Simulation summary

Q: What does r2SCAN+D4 give for cesium metavanadate (Pbcm)?
A: The volume is 19.1 Å³ per atom.
Experimentally, it has a volume of 19.11 Å³/atom (diffraction).

Task: estimate the MS2 result for Na2CdGe2S6 (Cc).
Answer: a 7.346 Å, b lattice parameter 12.650 Å, cell parameter along the c axis 11.591 Å and beta 98.53 degrees

Task: estimate the r2SCAN+rVV10 result for A15 Nb3Ge (Pm-3n).
Answer: energy required to separate the solid into free neutral atoms 6.44 eV per atom

Task: estimate the LAK result for cubic Cs2KMnF6.
Answer: E_form -3.16 eV per atom

Task: estimate the RPBE result for rock-salt lanthanum monosulfide.
Answer: volume 26.1 Å³ per atom
In the lab, it shows a volume of 24.24 Å³/atom (diffraction).

Task: estimate the rev-vdW-DF2 result for YNiAl2 (Cmcm).
Answer: volume 17.7 Å³ per atom

Task: estimate the BEEF-vdW result for scheelite-type CaMoO4 (I41/a) (remark: without LO-TO splitting).
Answer: highest Γ-point phonon frequency 854 cm⁻¹
Measurements on it find a highest zone-centre phonon of 877 cm⁻¹ (Raman spectroscopy).

Task: estimate the DFT (r2SCAN) result for strontium hydroxide (Pnma).
Answer: a 9.836 Å, b lattice parameter 3.913 Å and cell parameter along the c axis 6.039 Å